Computed values

PtSnTe (space group P2_13, #198) was studied in HSE06, where its computed direct band gap equals 0.52 eV and its computed band gap with SOC equals 0.28 eV.

CsAuSe (space group Cmcm, #63) was studied in rev-vdW-DF2, where its E_form equals -0.77 eV atom⁻¹.

Y4Al4O11 (space group P1) was studied in Boltzmann equation in r2SCAN, where its Wigner coherence term as a fraction of the total lattice thermal conductivity at 300 K (r2SCAN, Boltzmann transport) equals 7.35 %, its max/min LTC anisotropy at 300 K (DFT-r2SCAN + BTE) equals 1.41, its lattice contribution to the thermal conductivity along the least conducting axis at 300 K, calculated by solving the BTE with the r²SCAN functional equals 7.39 W/m·K, its r2SCAN Boltzmann-equation mean phonon linewidth relative to frequency at 300 K equals 1.70 %, its orientation-averaged phonon thermal conductivity at 300 K from r²SCAN Boltzmann transport calculations equals 9.07 W/m·K and its r2SCAN orientationally averaged lattice thermal conductivity κ_lat for 20 nm grains at 300 K equals 3.11 W/m·K.

alpha-magnesium antimonide was studied in r2SCAN+rVV10, where its G equals 21 GPa and its Young's modulus E equals 54 GPa. Experimentally, it has a shear modulus of 15.7 GPa (resonant ultrasound spectroscopy) and a Young's modulus of 41 GPa (approximate value).

Ba3Al3N5 (space group P-1, #2) was studied in DD-RSH-CAM with spin-orbit coupling, where its computed DD-RSH-CAM minimum direct gap minus fundamental gap equals 0.14 eV.

Sc4Mg3Fe (space group Im-3m) was studied in Meep, on r2SCAN, where its polarization extinction ratio (PER) of the wire grid at 365 nm equals 18.2 dB and its TM transmittance of the wire-grid polarizer at 365 nm equals 62 %.

Within r²SCAN, ZrNbN (space group P4/nmm, #129) is found to have a volume of 14.4 Å³/atom.

Y3Au7Si4 (space group Immm, #71) was studied in r²SCAN, where its photon-energy span of the hyperbolic band equals 0.00 eV, its CIE 1976 a,b chroma equals 3.7, its CIELAB lightness equals 81, its CIE a* equals 0.00, its CIE 1976 colour parameter b* equals 4 and its minimum principal-axis plasma energy ħω_p,min equals 2.72 eV.